La₆Co₂Ni in P3̄1m
functional: DFT (LDA)
mean density of states in a window of roughly ±0.2 eV centred on EF: 1.087 states/eV per atom

SrMgPt₄Sn₂ in R3̄m, +1% strain applied along the [0001] axis
functional: v2-sregTM
mean density of states in a window of roughly ±0.2 eV centred on EF: 0.355 states/eV per atom

Nb₅Mo₄Fe in P4/mmm
functional: AM05
mean density of states in a window of roughly ±0.2 eV centred on EF: 0.678 states/eV per atom
spin polarization ratio near the Fermi energy: 7.80 %
largest atomic spin magnetic moment: 1.069 μB

Fe₄Ti₃Si in Im3̄m, at 5 gigapascals
functional: DFT-PBEsol
mean density of states in a window of roughly ±0.2 eV centred on EF: 0.188 states/eV per atom

CeFe3B2 in P6/mmm
functional: PBEsol+SOC
mean density of states in a window of roughly ±0.2 eV centred on EF: 1.046 states/eV per atom
largest atomic spin magnetic moment: 0.233 μB
largest absolute orbital contribution to an atom's magnetic moment: 0.030 μB

SrMg₂Hg₂ in I4/mmm
functional: DFT-r2SCAN
mean density of states in a window of roughly ±0.2 eV centred on EF: 0.522 states/eV per atom
elastic modulus C11: 38.15 GPa
elastic modulus C12: 44.86 GPa
elastic modulus C13: 37.78 GPa
elastic modulus C33: 65.37 GPa
elastic modulus C44: 21.84 GPa

Cu₅Al₃ in P3m1
functional: DFT-r2SCAN
remark: doubtful
mean density of states in a window of roughly ±0.2 eV centred on EF: 0.316 states/eV per atom

MnRuIr₄ in P2/m
functional: DFT-PBEsol
mean density of states in a window of roughly ±0.2 eV centred on EF: 0.928 states/eV per atom
spin polarization ratio near the Fermi energy: 9.83 %
largest atomic spin magnetic moment: 2.066 μB

Pt₆GaSn in Fm3̄m, at 9 gigapascals
functional: MS2
mean density of states in a window of roughly ±0.2 eV centred on EF: 0.464 states/eV per atom

Pd₇Au₂ in P3̄1m
functional: DFT-HSE06
mean density of states in a window of roughly ±0.2 eV centred on EF: 1.061 states/eV per atom

CdPbTe₂ in P4/mmm
functional: WC
mean density of states in a window of roughly ±0.2 eV centred on EF: 0.264 states/eV per atom
⟨vF⟩: 5.107 10⁵ m/s

Ti3Cu4 in I4/mmm
functional: DFT-PBEsol
mean density of states in a window of roughly ±0.2 eV centred on EF: 0.551 states/eV per atom
spin polarization ratio near the Fermi energy: 3.65 %
largest atomic spin magnetic moment: 0.224 μB
experimental value: ordered moment 0.17 μB (single crystal, for Ti, 5 K, single-crystal neutron diffraction)

Fe₃PtNi₄ in C2/m, under biaxial strain of -1.5% in the (010) plane
functional: DFT-HSE06
mean density of states in a window of roughly ±0.2 eV centred on EF: 0.261 states/eV per atom
spin polarization ratio near the Fermi energy: -23.94 %
largest atomic spin magnetic moment: 3.375 μB

NbPt₃ in Pm3̄m, +0.75% strain applied along the [001] axis
functional: DFT-r2SCAN
mean density of states in a window of roughly ±0.2 eV centred on EF: 1.292 states/eV per atom
⟨vF⟩: 2.606 10⁵ m/s
E_strained − E_unstrained: 0.511 meV per atom
applied uniaxial stress (σ > 0 for tension): 1.458 GPa

VW in Pm-3m
functional: DFT-r2SCAN
mean density of states in a window of roughly ±0.2 eV centred on EF: 0.819 states/eV per atom
⟨vF⟩: 5.782 10⁵ m/s
G_VRH: 53.83 GPa
E_VRH: 151.0 GPa
energy difference ΔE with respect to the Cmmm phase: -9.56 meV per atom
Poisson's ratio (Hill): 0.403

Co₃Ni₂ in P4/mmm
functional: BEEF-vdW
mean density of states in a window of roughly ±0.2 eV centred on EF: 1.163 states/eV per atom
spin polarization ratio near the Fermi energy: -74.29 %
largest atomic spin magnetic moment: 1.742 μB

Hf2Ir2Co2InGa in P-4m2
functional: OFR2
mean density of states in a window of roughly ±0.2 eV centred on EF: 0.617 states/eV per atom

Cu3AuLi6 in C2
functional: DFT-PBEsol
mean density of states in a window of roughly ±0.2 eV centred on EF: 0.328 states/eV per atom

VCu₂Ge in I4/mmm, +2% strain applied along the [110] axis
functional: MS-PBEl
mean density of states in a window of roughly ±0.2 eV centred on EF: 0.796 states/eV per atom
⟨vF⟩: 3.724 10⁵ m/s

Fe₂Mn in Immm
functional: optB86b-vdW
remark: not the ground state; doubtful
mean density of states in a window of roughly ±0.2 eV centred on EF: 1.333 states/eV per atom
⟨vF⟩: 2.935 10⁵ m/s
spin polarization ratio near the Fermi energy: -8.95 %
largest atomic spin magnetic moment: 1.336 μB

PdNi₂B in Cmcm, +1% (001) biaxial strain, out-of-plane dimension fixed
functional: SCAN
mean density of states in a window of roughly ±0.2 eV centred on EF: 0.618 states/eV per atom

Hf₆P₂As in P6̄2m
functional: DFT-r2SCAN
mean density of states in a window of roughly ±0.2 eV centred on EF: 0.640 states/eV per atom

HfTiNbSn in P4mm, under biaxial strain of +0.8% in the (001) plane
functional: r²SCAN+SOC
mean density of states in a window of roughly ±0.2 eV centred on EF: 0.662 states/eV per atom
⟨vF⟩: 3.789 10⁵ m/s
E_strained − E_unstrained: 1.546 meV per atom
direction-averaged in-plane stress σip (positive for tension): 1.560 GPa

Ir4Mg3Si in I4/mmm
functional: DFT-PBEsol
mean density of states in a window of roughly ±0.2 eV centred on EF: 0.350 states/eV per atom
G_VRH: 102.5 GPa
E_VRH: 260.2 GPa
elastic modulus C11: 343.6 GPa
elastic modulus C12: 115.8 GPa
elastic modulus C13: 125.8 GPa